Simulation summary

crystal & symmetry & case & lab value & method & remark & result \\
\hline
t-tellurium & - & -1.2% uniaxial strain parallel to [1-100] & unstrained Te (P3121): volume 33.94 Å³/atom (diffraction) & GGA-PBE & - & V/N 34.8 Å³ per atom \\
orthorhombic Gd3SbO7 & Cmcm & - & - & PBE+U & - & maximum site-projected spin moment 6.840 Bohr magnetons \\
WSn3S7Se & - & atomically thin sheet & - & r2SCAN+SOC & doubtful & work function φ 5.84 eV \\
SnTaSe4 & - & sheet & - & GGA-PBEsol & - & DOS within ~0.2 eV of EF 0.448 states/eV per atom \\
tetragonal CdSnO2 & P4/nmm & at 0.5 GPa & - & optB88-vdW & - & electron effective mass 0.59 m₀ \\
MnFe2Pd4Ni5 & Pmm2 & - & - & PW91 & - & calculated bandgap energy 0.00 eV \\
hexagonal Cr4GaB2C & P63/mmc & - & - & GGA-PBE & - & maximum site-projected spin moment 0.000 Bohr magnetons \\
monoclinic Ta2NbMoC4 & C2/m & biaxial ε∥ = -1.5%, (100) plane & - & TPSS & - & DOS within ~0.2 eV of EF 0.320 states/eV per atom \\
SnGeSe2 & - & sheet, +2.4% biaxial strain in its plane & - & DFT-LDA & - & electron affinity (EA) 4.18 eV \\
HfSn3Se6S2 & - & sheet & - & GGA-PBEsol & - & lattice parameter along the a axis 7.514 Å; b 12.98 Å; average nearest-neighbor distance 2.641 Å; thickness d from the bottommost to the topmost atom 3.228 Å; distance from tin to the closest atom in its first coordination shell 2.613 Å; first-shell Sn bond distance (max.) 2.708 Å \\
BiSbSeTe2 & - & atomically thin sheet, +2% in-plane biaxial strain & - & PET-MAD-S 1.6 (machine-learned potential) & without LO-TO splitting & ω_max(Γ) 183 cm^-1 \\
orthorhombic Fe3Co3Pt2 & Pmmm & +1.5% uniaxial strain parallel to [100] & - & DFT-LDA & - & DOS within ~0.2 eV of EF 1.243 states/eV per atom; spin polarization ratio near the Fermi energy -24.50 %; maximum site-projected spin moment 2.535 Bohr magnetons \\
tetragonal ordered KTa0.5Nb0.5O3 & P4/mmm & at 8 GPa & - & DFT-LDA & - & average ε∞ 5.862 \\
trigonal BiTaO2Se2 & P3m1 & - & - & DFT-LDA & doubtful: it includes the strain energy of another functional's geometry & heat of formation -0.94 eV per atom \\
cubic ordered InSb0.25As0.75 & P-43m & biaxial ε∥ = +3%, (001) plane & - & GGA-PBEsol & - & ρ 5.524 g cm⁻³; average nearest-neighbor distance 2.687 Å; distance from arsenic to the closest atom in its first coordination shell 2.671 Å; first-shell As bond distance (max.) 2.676 Å; out-of-plane strain normal to (001) -3.503 % \\
hexagonal La2ScFeO6 & P-6m2 & in the La2ScAlO6 lattice & - & GGA-PBE & - & average nearest-neighbor distance 2.074 Å; average distance from the Fe site to its 2 nearest neighbors 1.842 Å \\
monoclinic ZrTi2O6 & C2 & - & - & GGA-PBEsol & - & calculated bandgap energy 3.75 eV \\
cubic Y2CaSe4 & Fd-3m & - & - & r²SCAN & - & electron effective mass 0.49 m₀ \\
galena (lead sulphide) & - & input structure in space group R3m & bulk modulus 62.8 GPa (rocksalt (B1)) & r2SCAN+rVV10 & - & bulk elastic modulus 61 GPa \\
zinc blende gallium(III) arsenide & - & biaxial ε∥ = +0.75%, (001) plane & unstrained GaAs (F-43m): volume 22.59 Å³/atom (diffraction) & PET-OMat-S (machine-learned potential) & - & V/N 24.0 Å³ per atom \\
hexagonal HfSe & P-6m2 & in the HfS lattice & - & GGA-PBEsol & - & DOS within ~0.2 eV of EF 0.082 states/eV per atom \\
trigonal Cd5ZnS3Se3 & P3m1 & - & - & PET-OMat-S (machine-learned potential) & - & heat of formation -0.63 eV per atom \\
NaCl-type yttrium arsenide & - & - & volume 24.21 Å³/atom (diffraction) & GGA-PBEsol & - & V/N 23.8 Å³ per atom \\
monoclinic YSc2AlN4 & Cm & biaxial ε∥ = +1.5%, (100) plane & - & r²SCAN & - & first-shell Al bond distance (max.) 2.185 Å; out-of-plane strain normal to (100) -0.577 % \\
ZrSSe & - & atomically thin sheet & - & GGA-PBE & - & heat of formation -1.46 eV per atom \\
Co6TiSiGe5 & P6mm & - & - & GGA-PBE & doubtful: it includes the strain energy of another functional's geometry & heat of formation -0.29 eV per atom \\
cubic ScVMnOs & F-43m & - & - & GGA-PBE & doubtful & V/N 14.5 Å³ per atom \\
monoclinic Li4FeTe3O12 & P2 & - & - & PBE+U & - & lattice parameter along the a axis 5.025 Å; b 8.643 Å; c-axis lattice parameter 5.219 Å; cell angle beta (conventional cell) 91.00 deg \\
monoclinic In2Ga3AlN6 & Cm & (001)-plane biaxial strain: +3%, cell clamped out of plane & - & GGA-PBEsol & - & calculated bandgap energy 0.81 eV \\
orthorhombic ordered TlGaSe0.5Te1.5 & Fmm2 & +0.75% uniaxial strain parallel to [100] & - & MACE-MPA-0 (machine-learned potential) & - & strain energy 0.324 meV/atom; uniaxial stress (+ tensile, − compressive) 0.450 GPa \\
trigonal PdCuIn & P3m1 & - & - & SevenNet-l3i5 (machine-learned potential) & - & lowest q = 0 optical phonon frequency ν_opt (minus sign if imaginary) 63.38 cm^-1 \\
hexagonal ordered V3Sn0.5Ge0.5 & P-6m2 & - & - & GGA-PBEsol & - & heat of formation -0.11 eV per atom \\